potassium iron hafnium oxide KFeHf2O6 (space group Amm2) by PBEsol (remark: not the ground state) => cell volume per atom 14 Å3/atom
potassium silver vanadium oxide KAgV3O7 (space group Fmmm) by PBE+U => cell volume per atom 12 Å3/atom
La4310 (La4Ni3O10) (space group I4/mmm), +1.6% biaxial strain in the (001) plane by PET-OMat-S (machine-learned potential) => cell volume per atom 13 Å3/atom [experimental value: unstrained La4Ni3O10 (Cmce): volume 12.16 Å³/atom (diffraction)]
Na-Cd compound Na3Cd (space group Fm-3m) by PET-OMat-S (machine-learned potential) => cell volume per atom 31 Å3/atom